Computed values

Formula	Symmetry	Case	Method	Result	experiment
strained Si(111) (−2%) functionalized with ⅔ monolayer of I and ⅓ monolayer of F	-	-	VASP (HSE06)	ionisation potential 5.50 eV	-
LuLi3I6	C2, no. 5	-	TASK	calculated excess of the least direct gap over the band gap in TASK 0.07 eV	-
CrVO4-type AlPO4	-	-	NEVPT2	energy of Cr³⁺'s ⁴T2 band 1.91 eV; energy of Cr³⁺'s ⁴T1(F) band 3.06 eV	-
Hf2IrAl3	R-3m	-	r2SCAN	volume 16.6 Å³ per atom	-
SiO2 of ATO topology with 6 –NH– bridging units	-	-	our DFT code (PBE-D3)	stiffness under even strain 33.3 GPa; refractive index 1.507; static permittivity 4.01	-
Ruddlesden–Popper Ti2Sr3O7	I4/mmm, no. 139	ion: H, by: interstitial, directions: 3	r2SCAN (on a learned potential's structures, which DFT didn't relax again where its forces were small, with any size correction from that potential's own relaxations)	migration barrier for interstitial H in all three directions 0.92 eV	-
Nb2O4BrCl	Pmn2_1, no. 31	-	r2SCAN+rVV10	formation energy -2.43 eV per atom	-
WVSi4	F222, no. 22	-	r2SCAN	density 7.36 g/cm³; energy above competing phases 75 meV/atom; cohesive energy 5.53 eV/atom; states at Fermi level 0.35 per eV per atom	-
Al on Si(110)	-	-	our DFT code (PBE)	electron barrier 0.976 eV; work of separation 2.13 J/m²; pinning slope S 0.092	Al on Si: Schottky barrier for electrons = 0.69 eV (single crystal, (111) face, n-type, I-V)
Co6MgP4	P-6m2, no. 187	-	r2SCAN	volume 11.2 Å³ per atom	volume = 11.62 Å³/atom (diffraction)
Y2SbTe	P4/mmm	-	r2SCAN	volume 29.5 Å³ per atom	-
Cs3As5O9	P31m, no. 157	-	r2SCAN	formation energy -1.54 eV per atom	-